DFT results

Calculations on C12H10Cl2CdN2O4 (#2) with rVV10 (remark: doubtful) yield a harmonic mean of the directional hole effective masses of 1.997 m_e. With TASK, we obtain for D019 Ti3Sn (P63/mmc) (+2% biaxial strain in the (0001) plane) (remark: doubtful: the average over energy may be far from the value at the Fermi level itself, and can even change the other way) a density of states within about 0.2 eV of the Fermi energy of 0.981 states/eV per atom. With GGA-PBEsol, we obtain for ordered MnIr2In0.5Al0.5 (#123) (remark: doubtful) a magnetocrystalline anisotropy energy (MAE, easy axis positive) of 1.195 meV per atom and a uniaxial magnetocrystalline anisotropy constant Ku (positive for easy axis) of 13.43 MJ/m³. With r²SCAN, we obtain for NbW2CN2 (#38) (uniaxially strained by -3% along [100]) a cell parameter a of 2.761 Å, a lattice constant b of 2.938 Å, a c-axis lattice parameter of 15.27 Å, a ρ_calc of 13.43 g/cm3, a mean nearest-neighbour distance of 2.176 Å and a shortest N–X distance (X in the first shell) of 2.175 Å. Calculations on PuSi (#225) with HSE (remark: not the ground state) yield a mean atomic volume of 25 A^3/atom. Experimentally, PuSi (Pnma) has a volume of 21.85 Å³/atom (diffraction). Calculations on Au4Ag2Cd3 (#12) with optB88-vdW yield a density of states within about 0.2 eV of the Fermi energy of 0.328 states/eV per atom. With GGA-PBEsol, we obtain for Co2Ag2Ru3 (#8) a mean atomic volume of 14 A^3/atom. With GGA-PBEsol, we obtain for Nb4Cr2IrRh (P4/mmm) a density of states within about 0.2 eV of the Fermi energy of 0.713 states/eV per atom. With GFN1-xTB (tight binding), we obtain for TaIr7 (Fm-3m) a softest optical mode frequency at q = 0 (negative if unstable) of 87.17 cm-1. With rMS-RPBEl, we obtain for Be3N2 (P63/mmc) (-1.5% biaxial strain in the (0001) plane) a harmonic mean of the directional hole effective masses of 0.777 m_e, a strain energy per atom of 6.053 meV per atom and a direction-averaged in-plane stress σip (positive for tension) of -9.069 GPa. With DFT-LDA, we obtain for ordered Sn0.2Ge0.8Se (#71) (remark: doubtful: it includes the strain energy of another functional's geometry) an E_form of -0.3 eV/atom. With r²SCAN+rVV10, we obtain for LiLa2FeO6 (R-3) (-3% biaxial strain in the (11-20) plane, other dimensions held) (remark: not the ground state; doubtful) a CBM effective mass of 1.29 m_e.